First-principles data

* Zr3Au2Cd (P4/mmm): DFT-LDA DOS near E_F (about ±0.2 eV) 0.859 states/eV per atom
* GaInSTe₂ (Cc), -0.5% biaxial strain in the (001) plane: GW (G0W0 from HSE06) computed band-gap energy 2.52 eV
* Ag₂InGaTe₄ (silver indium gallium telluride) (I4̄2m): TASK electron effective mass m* 0.08 m0
* Cu2In2Sb (P-3m1): HSE06 hybrid DFT computed band-gap energy 0.00 eV
* AcO₆SSc (P312): r2SCAN meta-GGA theoretical density 5.697 g cm⁻³, mean distance to the closest neighbouring atom 1.820 Å, a-axis lattice constant 5.105 Å, c 5.166 Å, ⟨d⟩ from the S site to its 6 NNs 1.682 Å
* NbV2C2 (R-3m): r2SCAN meta-GGA DOS near E_F (about ±0.2 eV) 0.490 states/eV per atom
* barium peroxide (Cmcm), -2.4% uniaxial strain along [010]: GAM total energy per atom referenced to zero strain 0.422 meV per atom, uniaxial normal stress (compression negative) -0.120 GPa
* AsGa₂P (P3m1): HSE06 hybrid DFT (remark: without LO-TO splitting) highest-frequency Γ mode without LO–TO splitting 384 cm-1
* gallium antimonide (R3̄m): HSE06 hybrid DFT computed band-gap energy 0.52 eV; vs lab value: GaSb (zincblende, F-43m): band gap = 0.7 eV (300 K)
* intermetallic Hf₂TaIr (P4/mmm): r2SCAN meta-GGA theoretical density 16.34 g cm⁻³, mean distance to the closest neighbouring atom 2.859 Å, a-axis lattice constant 3.269 Å, c 6.944 Å, ⟨d⟩ from the Ir site to its 8 NNs 2.826 Å
* stannite copper zinc silicon sulfide (I4̄2m): DFT (PBEsol) lowest zone-center optical phonon frequency (negative if imaginary) 82.33 cm-1, Tr(κ_L)/3 at room temperature 9.836 W m⁻¹ K⁻¹, κ_L (⊥ c, 300 K) 9.894 W m⁻¹ K⁻¹, κ_L along the c axis at room temperature 9.720 W m⁻¹ K⁻¹, lattice thermal conductivity (κ_xx + κ_yy + κ_zz)/3 at room temperature with one isotope per element 9.976 W m⁻¹ K⁻¹
* Ga2Al2As3Sb (Amm2): DFT (PBEsol) bulk modulus B_0 64 GPa
* LaCo2In2B (P4/mmm): r2SCAN meta-GGA formation enthalpy -0.22 eV atom⁻¹
* Fr2Ag2TiTe4 (C222): r2SCAN meta-GGA theoretical density 6.005 g cm⁻³, mean distance to the closest neighbouring atom 2.969 Å, a-axis lattice constant 6.608 Å, unit-cell edge length b 15.50 Å, c 6.588 Å, average nearest-neighbor distance around Ag (CN = 4) 2.811 Å
* HgMgS₂ (mercury magnesium sulfide) (P3m1): DFT (PBEsol) electron effective mass m* 0.11 m0
* Ga₇P₅Sb₂ (R3m): PET-OMat-S (machine-learned potential) formation enthalpy -0.28 eV atom⁻¹
* Al₄As₄GaSb (I4̄m2): PET-OMat-S (machine-learned potential) formation enthalpy -0.37 eV atom⁻¹
* Be₂SeTe₃Zn₂ (Pm): r2SCAN meta-GGA hole effective mass (harmonic mean over directions) 0.358 m0, highest zone-center phonon frequency of the computed cell 480.2 cm-1, alloy formation enthalpy from the Pmc21 parent compounds BeZnTe₂ and BeZnSe₂ 30.85 meV per atom
* Mn₂Pb₂S₃Te (Pm): DFT (PBEsol) net spin moment 0.00 μB/atom
* TiPtCu (P4/nmm): r2SCAN meta-GGA volume per atom 14.5 Å³ per atom
* BaCaZnTe3 (Cmcm), +4.5% shear strain between [001] and [100]: DFT (PBEsol) total energy per atom referenced to zero strain 4.113 meV per atom, shear stress 0.917 GPa
* γ-magnesium orthogermanate: HSE06 hybrid DFT computed band-gap energy 5.28 eV; vs lab value: Mg2GeO4 (spinel, Fd-3m): optical gap = 5.1 eV (film, spectroscopic ellipsometry)
* MnGe₄ (manganese germanide) (Im3̄m): HSE06 hybrid DFT bulk modulus B_0 67 GPa
* cadmium selenide (C2/m): DFT (PBEsol) computed band-gap energy 0.00 eV; vs lab value: CdSe (hexagonal, P63mc): band gap = 1.7 eV